First-principles data

Task: estimate the HSE06 hybrid DFT result for P substituting for O in 2H-CuAlO2 (P63/mmc) (1 in 16).
Answer: calculated largest gap near E$_F$ 1.934 eV, calculated HOMO-LUMO energy gap ΔE$_{HL}$ 0.000 eV, net spin magnetisation per cell 1 μ_B and largest on-site spin moment 0.310 μ_B

Task: estimate the r2SCAN+D3(BJ) result for Si substituting for C in Sc2CF2 (P-3m1) (8.33% Si).
Answer: calculated largest gap near E$_F$ 0.852 eV and calculated HOMO-LUMO energy gap ΔE$_{HL}$ 0.852 eV

Task: estimate the HISS result for a gallium-on-indium substitution (Ga$_{In}$) (site 6 of 7) in In$_7$P$_2$As$_2$Sb$_3$ (R3m, #160) (Ga doping level: 14.3%).
Answer: calculated largest gap near E$_F$ 0.314 eV and calculated HOMO-LUMO energy gap ΔE$_{HL}$ 0.314 eV

Task: estimate the DFT (PBEsol) result for a cadmium-on-sodium substitution (Cd$_{Na}$) in Na$_2$Ti$_6$O$_{13}$ (C2/m, #12) (substitution level 1/4).
Answer: calculated largest gap near E$_F$ 3.036 eV and calculated HOMO-LUMO energy gap ΔE$_{HL}$ 0.000 eV
In experiments on undoped Na2Ti6O13 (C2/m), the band gap is 3.5 eV (powder).

Task: estimate the LC-ωPBE result for KNbO3 (Amm2).
Answer: calculated largest gap near E$_F$ 9.079 eV and calculated HOMO-LUMO energy gap ΔE$_{HL}$ 9.079 eV

Task: estimate the DFT-LDA result for Al$_2$BPAs$_2$ (P3m1, #156).
Answer: calculated largest gap near E$_F$ 0.456 eV and calculated HOMO-LUMO energy gap ΔE$_{HL}$ 0.456 eV

Q: What does B3LYP give for a barium-on-lanthanum substitution (Ba$_{La}$) in monoclinic LaTaO$_4$ (substitution level 1/4)?
A: The calculated largest gap near E$_F$ is 2.716 eV, the calculated HOMO-LUMO energy gap ΔE$_{HL}$ is 2.395 eV, the net spin magnetisation per cell is 1 μ_B and the largest on-site spin moment is 0.544 μ_B.

Task: estimate the HSE06 hybrid DFT result for a neutral vacancy on the indium sublattice (V$_{In}$) in Cu$_2$InAlO$_4$ (Pmma, #51) (supercell of 32 atoms).
Answer: calculated largest gap near E$_F$ 0.570 eV, calculated HOMO-LUMO energy gap ΔE$_{HL}$ 0.000 eV, net spin magnetisation per cell 3 μ_B and largest on-site spin moment 0.338 μ_B

Task: estimate the HSE06 hybrid DFT result for LiCd$_2$AlSe$_4$ (I$\bar{4}$, #82).
Answer: calculated largest gap near E$_F$ 2.722 eV and calculated HOMO-LUMO energy gap ΔE$_{HL}$ 2.722 eV

Task: estimate the PBEsol0 result for Sr$_4$HfO$_6$ (R$\bar{3}$c, #167).
Answer: calculated largest gap near E$_F$ 5.981 eV and calculated HOMO-LUMO energy gap ΔE$_{HL}$ 5.981 eV

Q: What does HSE06 hybrid DFT give for ordered Ga$_{0.25}$Al$_{0.75}$N (P$\bar{4}$m2, #115)?
A: The calculated largest gap near E$_F$ is 4.453 eV and the calculated HOMO-LUMO energy gap ΔE$_{HL}$ is 4.453 eV.
Experimentally, Ga0.25Al0.75N (alloy, wurtzite, P63mc) has a band gap of 5.25 eV (film, 300 K, deep-UV photoluminescence).

Q: What does HSE06 hybrid DFT give for Fr$_2$ThAt$_6$ (Fm$\bar{3}$m, #225)?
A: The calculated largest gap near E$_F$ is 3.559 eV and the calculated HOMO-LUMO energy gap ΔE$_{HL}$ is 3.559 eV.